{"compound": "B₂PN", "space_group": "Pmc2₁", "method": "PBEsol", "directionally averaged lattice thermal conductivity κ_L at 300 K [W/mK]": 148.9, "average lattice thermal conductivity of the isotopically pure crystal at 300 K [W/mK]": 158.9}
{"compound": "ordered ZnTe₀.₅S₀.₅", "space_group": "P4̄m2", "method": "PET-MAD-S 1.6 (machine-learned potential)", "directionally averaged lattice thermal conductivity κ_L at 300 K [W/mK]": 13.99, "in-plane (⊥ c) lattice thermal conductivity at 300 K [W/mK]": 15.07, "c-axis lattice thermal conductivity at 300 K [W/mK]": 11.82, "average lattice thermal conductivity of the isotopically pure crystal at 300 K [W/mK]": 14.76}
{"compound": "w-BN", "space_group": "P6₃mc", "observed": "BN (P63/mmc): thermal conductivity = 420 W/(m K) (in the basal plane, 295 K, time-domain thermoreflectance), thermal conductivity = 4.8 W/(m K) (along c, 295 K, time-domain thermoreflectance); BN (phase not stated): thermal conductivity = 60 W/(m K) (ceramic, 298 to 373 K)", "method": "PBEsol", "directionally averaged lattice thermal conductivity κ_L at 300 K [W/mK]": 696.1, "in-plane (⊥ c) lattice thermal conductivity at 300 K [W/mK]": 714.0, "c-axis lattice thermal conductivity at 300 K [W/mK]": 660.3, "average lattice thermal conductivity of the isotopically pure crystal at 300 K [W/mK]": 1282}
{"compound": "AlBN2", "space_group": "R3m", "method": "PET-OMAD-S (machine-learned potential)", "directionally averaged lattice thermal conductivity κ_L at 300 K [W/mK]": 35.32, "in-plane (⊥ c) lattice thermal conductivity at 300 K [W/mK]": 32.12, "c-axis lattice thermal conductivity at 300 K [W/mK]": 41.70, "average lattice thermal conductivity of the isotopically pure crystal at 300 K [W/mK]": 35.75}
{"compound": "In2AlN3", "space_group": "P-3m1", "method": "PET-OMat-S (machine-learned potential)", "directionally averaged lattice thermal conductivity κ_L at 300 K [W/mK]": 4.858, "in-plane (⊥ c) lattice thermal conductivity at 300 K [W/mK]": 4.650, "c-axis lattice thermal conductivity at 300 K [W/mK]": 5.274, "average lattice thermal conductivity of the isotopically pure crystal at 300 K [W/mK]": 4.860}
{"compound": "InP", "system": "(111) plane strained biaxially by +1%", "observed": "InP (F-43m): thermal conductivity = 0.68 W/(cm K) (300 K, n-type); unstrained InP (cubic, F-43m): thermal conductivity = 70 W/(m K); unstrained InP (zincblende, F-43m): thermal conductivity = 70 W/(m K) (298 K)", "method": "PET-OMat-S (machine-learned potential)", "directionally averaged lattice thermal conductivity κ_L at 300 K [W/mK]": 62.95, "in-plane (⊥ c) lattice thermal conductivity at 300 K [W/mK]": 62.87, "c-axis lattice thermal conductivity at 300 K [W/mK]": 63.13, "average lattice thermal conductivity of the isotopically pure crystal at 300 K [W/mK]": 63.47}
{"compound": "Zn₂MgTe₃", "space_group": "I4̄m2", "method": "PET-OMat-S (machine-learned potential)", "directionally averaged lattice thermal conductivity κ_L at 300 K [W/mK]": 11.18, "in-plane (⊥ c) lattice thermal conductivity at 300 K [W/mK]": 12.56, "average lattice thermal conductivity of the isotopically pure crystal at 300 K [W/mK]": 11.52}
{"compound": "Al₂BAs₃", "space_group": "P3m1", "system": "+1.2% shear deformation between [11̄00] and [0001]", "method": "PET-MAD-S 1.6 (machine-learned potential)", "directionally averaged lattice thermal conductivity κ_L at 300 K [W/mK]": 46.05, "in-plane (⊥ c) lattice thermal conductivity at 300 K [W/mK]": 47.22, "c-axis lattice thermal conductivity at 300 K [W/mK]": 43.70, "average lattice thermal conductivity of the isotopically pure crystal at 300 K [W/mK]": 46.29}
{"compound": "β-SrCN₂", "system": "(0001) plane strained biaxially by -1.6%", "method": "PBEsol", "remark": "doubtful", "directionally averaged lattice thermal conductivity κ_L at 300 K [W/mK]": 11.23, "in-plane (⊥ c) lattice thermal conductivity at 300 K [W/mK]": 10.47, "c-axis lattice thermal conductivity at 300 K [W/mK]": 12.75, "average lattice thermal conductivity of the isotopically pure crystal at 300 K [W/mK]": 11.28}
{"compound": "GaCl₃", "space_group": "R3̄c", "method": "PET-OMAD-S (machine-learned potential)", "directionally averaged lattice thermal conductivity κ_L at 300 K [W/mK]": 1.925, "in-plane (⊥ c) lattice thermal conductivity at 300 K [W/mK]": 1.622, "c-axis lattice thermal conductivity at 300 K [W/mK]": 2.530, "average lattice thermal conductivity of the isotopically pure crystal at 300 K [W/mK]": 1.931}
{"compound": "3R-InAgO₂", "method": "PBEsol", "remark": "doubtful", "directionally averaged lattice thermal conductivity κ_L at 300 K [W/mK]": 17.32, "c-axis lattice thermal conductivity at 300 K [W/mK]": 21.61, "average lattice thermal conductivity of the isotopically pure crystal at 300 K [W/mK]": 17.40}
{"compound": "LiKSe", "space_group": "P4/nmm", "method": "PET-MAD-S 1.6 (machine-learned potential)", "directionally averaged lattice thermal conductivity κ_L at 300 K [W/mK]": 3.600, "in-plane (⊥ c) lattice thermal conductivity at 300 K [W/mK]": 4.337, "c-axis lattice thermal conductivity at 300 K [W/mK]": 2.127, "average lattice thermal conductivity of the isotopically pure crystal at 300 K [W/mK]": 3.747}
{"compound": "BaLiAs", "space_group": "P6̄m2", "method": "PET-OMAD-S (machine-learned potential)", "directionally averaged lattice thermal conductivity κ_L at 300 K [W/mK]": 2.552, "in-plane (⊥ c) lattice thermal conductivity at 300 K [W/mK]": 2.432, "c-axis lattice thermal conductivity at 300 K [W/mK]": 2.790, "average lattice thermal conductivity of the isotopically pure crystal at 300 K [W/mK]": 2.565}
{"compound": "ZnKSb", "space_group": "P6̄m2", "method": "PET-MAD-S 1.6 (machine-learned potential)", "directionally averaged lattice thermal conductivity κ_L at 300 K [W/mK]": 4.290, "in-plane (⊥ c) lattice thermal conductivity at 300 K [W/mK]": 5.801, "c-axis lattice thermal conductivity at 300 K [W/mK]": 1.266, "average lattice thermal conductivity of the isotopically pure crystal at 300 K [W/mK]": 4.387}
{"compound": "ZnO", "space_group": "F4̄3m", "system": "external pressure of 2 GPa", "observed": "ZnO (P63mc) at ambient pressure: thermal conductivity = 60 W/(m K) (300 K)", "method": "PBEsol", "directionally averaged lattice thermal conductivity κ_L at 300 K [W/mK]": 50.56, "average lattice thermal conductivity of the isotopically pure crystal at 300 K [W/mK]": 57.17}
{"compound": "diamond (C)", "system": "(001) plane strained biaxially by -2%", "observed": "unstrained C (diamond, Fd-3m): thermal conductivity = 2000 W/(m K) (293 K), thermal conductivity = 2000 W/(m K)", "method": "PET-MAD-S 1.6 (machine-learned potential)", "directionally averaged lattice thermal conductivity κ_L at 300 K [W/mK]": 2585, "in-plane (⊥ c) lattice thermal conductivity at 300 K [W/mK]": 2544, "c-axis lattice thermal conductivity at 300 K [W/mK]": 2666, "average lattice thermal conductivity of the isotopically pure crystal at 300 K [W/mK]": 3534}
{"compound": "GaAs", "system": "+2.25% shear deformation between [110] and [001]", "observed": "unstrained GaAs (F-43m): thermal conductivity = 0.46 W/(cm K) (high resistivity)", "method": "PET-MAD-S 1.6 (machine-learned potential)", "directionally averaged lattice thermal conductivity κ_L at 300 K [W/mK]": 37.46, "average lattice thermal conductivity of the isotopically pure crystal at 300 K [W/mK]": 38.32}
{"compound": "LiF", "space_group": "Fm-3m", "system": "at 12 GPa", "observed": "LiF (Fm-3m) at ambient pressure: thermal conductivity = 14.2 W/(m K) (295 K, experimental value quoted from Sirdeshmukh's Alkali Halides handbook)", "method": "PBEsol", "directionally averaged lattice thermal conductivity κ_L at 300 K [W/mK]": 37.74, "average lattice thermal conductivity of the isotopically pure crystal at 300 K [W/mK]": 38.42}
{"compound": "Mg₂SrAs₂", "space_group": "P3̄m1", "method": "PET-OMat-S (machine-learned potential)", "directionally averaged lattice thermal conductivity κ_L at 300 K [W/mK]": 5.807, "in-plane (⊥ c) lattice thermal conductivity at 300 K [W/mK]": 5.902, "c-axis lattice thermal conductivity at 300 K [W/mK]": 5.618, "average lattice thermal conductivity of the isotopically pure crystal at 300 K [W/mK]": 5.863}
{"compound": "Al2GaN3", "space_group": "P-3m1", "method": "PET-OMat-S+D3(BJ) (machine-learned potential)", "directionally averaged lattice thermal conductivity κ_L at 300 K [W/mK]": 19.42, "in-plane (⊥ c) lattice thermal conductivity at 300 K [W/mK]": 20.60, "c-axis lattice thermal conductivity at 300 K [W/mK]": 17.05, "average lattice thermal conductivity of the isotopically pure crystal at 300 K [W/mK]": 19.61}
{"compound": "Li2O", "space_group": "Fm-3m", "method": "PBEsol", "directionally averaged lattice thermal conductivity κ_L at 300 K [W/mK]": 21.22, "average lattice thermal conductivity of the isotopically pure crystal at 300 K [W/mK]": 21.94}
{"compound": "LiBGeO₄", "space_group": "I4̄", "system": "(001) plane strained biaxially by +1.6%", "method": "PET-OMat-S (machine-learned potential)", "directionally averaged lattice thermal conductivity κ_L at 300 K [W/mK]": 14.86, "in-plane (⊥ c) lattice thermal conductivity at 300 K [W/mK]": 15.19, "c-axis lattice thermal conductivity at 300 K [W/mK]": 14.19, "average lattice thermal conductivity of the isotopically pure crystal at 300 K [W/mK]": 15.37}
{"compound": "NaTlO2", "space_group": "R-3m", "system": "at 3 GPa", "method": "PET-OMAD-S (machine-learned potential)", "directionally averaged lattice thermal conductivity κ_L at 300 K [W/mK]": 5.711, "in-plane (⊥ c) lattice thermal conductivity at 300 K [W/mK]": 6.312, "c-axis lattice thermal conductivity at 300 K [W/mK]": 4.507, "average lattice thermal conductivity of the isotopically pure crystal at 300 K [W/mK]": 5.718}
{"compound": "zinc-blende Si₀.₅Ge₀.₅", "system": "external pressure of 1 GPa", "method": "PBEsol", "directionally averaged lattice thermal conductivity κ_L at 300 K [W/mK]": 106.0, "average lattice thermal conductivity of the isotopically pure crystal at 300 K [W/mK]": 143.6}
{"compound": "marcasite-type RuP₂", "method": "PET-OMAD-S (machine-learned potential)", "directionally averaged lattice thermal conductivity κ_L at 300 K [W/mK]": 37.66, "average lattice thermal conductivity of the isotopically pure crystal at 300 K [W/mK]": 40.66}
{"compound": "cubic ZnS", "observed": "thermal conductivity = 26.6 W/(m K) (cubic, single crystal, 298 K)", "method": "PET-OMat-S (machine-learned potential)", "directionally averaged lattice thermal conductivity κ_L at 300 K [W/mK]": 34.24, "average lattice thermal conductivity of the isotopically pure crystal at 300 K [W/mK]": 37.80}
{"compound": "AlAs", "system": "(111) plane strained biaxially by +0.8%", "observed": "unstrained AlAs (F-43m): thermal conductivity = 0.91 W/(cm K), thermal conductivity = 84 W/(m K) (bulk, approximate value)", "method": "PET-MAD-S 1.6 (machine-learned potential)", "directionally averaged lattice thermal conductivity κ_L at 300 K [W/mK]": 87.90, "in-plane (⊥ c) lattice thermal conductivity at 300 K [W/mK]": 87.42, "c-axis lattice thermal conductivity at 300 K [W/mK]": 88.86, "average lattice thermal conductivity of the isotopically pure crystal at 300 K [W/mK]": 87.90}
{"compound": "ordered Sc₀.₅Al₀.₅N", "space_group": "R3̄m", "system": "(0001) plane strained biaxially by +0.8%", "method": "PET-OMAD-S+D3(BJ) (machine-learned potential)", "directionally averaged lattice thermal conductivity κ_L at 300 K [W/mK]": 25.71, "in-plane (⊥ c) lattice thermal conductivity at 300 K [W/mK]": 25.92, "c-axis lattice thermal conductivity at 300 K [W/mK]": 25.28, "average lattice thermal conductivity of the isotopically pure crystal at 300 K [W/mK]": 25.71}
{"compound": "cubic BAs", "space_group": "F4̄3m", "system": "external pressure of 5 GPa", "observed": "BAs (cubic, F-43m) at ambient pressure: thermal conductivity = 1300 W/(m K)", "method": "PBEsol", "directionally averaged lattice thermal conductivity κ_L at 300 K [W/mK]": 1215, "average lattice thermal conductivity of the isotopically pure crystal at 300 K [W/mK]": 1388}
{"compound": "half-Heusler NiYSb", "system": "external pressure of 1.5 GPa", "observed": "NiYSb (F-43m) at ambient pressure: thermal conductivity = 2.3 W/(m K) (300 K, lattice part)", "method": "PET-OMat-S (machine-learned potential)", "directionally averaged lattice thermal conductivity κ_L at 300 K [W/mK]": 8.876, "average lattice thermal conductivity of the isotopically pure crystal at 300 K [W/mK]": 9.134}
{"compound": "wurtzite CdS", "space_group": "P63mc", "system": "at 1 GPa", "observed": "CdS (P63mc) at ambient pressure: thermal conductivity = 20 W/(m K) (283 K, handbook value); CdS (greenockite, P63mc) at ambient pressure: thermal conductivity = 14 W/(m K) (in the basal plane); CdS (wurtzite, P63mc) at ambient pressure: thermal conductivity = 0.2 W/(cm K) (along c)", "method": "PET-OMat-S (machine-learned potential)", "directionally averaged lattice thermal conductivity κ_L at 300 K [W/mK]": 14.30, "in-plane (⊥ c) lattice thermal conductivity at 300 K [W/mK]": 13.74, "c-axis lattice thermal conductivity at 300 K [W/mK]": 15.43, "average lattice thermal conductivity of the isotopically pure crystal at 300 K [W/mK]": 15.04}
{"compound": "ZnBeS₂", "space_group": "R3m", "method": "PET-MAD-S 1.6 (machine-learned potential)", "directionally averaged lattice thermal conductivity κ_L at 300 K [W/mK]": 28.80, "in-plane (⊥ c) lattice thermal conductivity at 300 K [W/mK]": 30.70, "c-axis lattice thermal conductivity at 300 K [W/mK]": 24.98, "average lattice thermal conductivity of the isotopically pure crystal at 300 K [W/mK]": 31.09}